Simulation summary

## Ga1 Ni1 V6 (No. 200), lattice parameters set to Mo6NiGa values
r2SCAN results
density of electronic states g(E) within roughly 0.2 eV on either side of the Fermi level: 1.167 states/eV per atom
spin polarisation in the vicinity of the Fermi level: 25.27 %
highest spin magnetic moment among all atomic sites: 0.497 μ_B

## Fe1 La2 Ni1 O6 (No. 148)
LDA results
remark: doubtful: it includes the strain energy of another functional's geometry
formation enthalpy: -2.65 eV/atom

## Co3 Mn1 (No. 194), +2% (0001) biaxial strain
r2SCAN results
remark: doubtful
energy difference ΔE with respect to the unstrained lattice: 11.55 meV atom⁻¹
average of the two in-plane principal stresses (tension taken as positive): 7.833 GPa

## C4 Nb1 W2 Zr1 (No. 74), ordered, space group Imma, 46% unlike pairs
r2SCAN results
V/N: 11.1 Å^3/atom

## Au1 In1 Nb1 (No. 194), lattice parameters set to NbAuAl values
PBEsol results
K0: 260 GPa

## C3H9Br2IS (No. 15), P = 4 GPa
HSE06 results
lattice constant a: 14.03 Å
lattice parameter c: 13.57 Å
mass per unit volume: 3.050 g/cm^3
mean NN distance: 1.409 Å
d_min(H–first shell): 1.081 Å
maximum distance from H to its first-shell neighbors: 1.088 Å
experiment: C3H9Br2IS (C2/c): a = 15.057, b = 9.757, c = 14.982 Å (single crystal, 293 K, single-crystal X-ray diffraction, on the paper's own axes)

## Fe2 Te1 (No. 63)
rVV10 results
V/N: 18.1 Å^3/atom

## Br4 Li2 Mg1 (No. 65), ε_[010] = -0.8%, uniaxial
PBEsol results
V/N: 22.8 Å^3/atom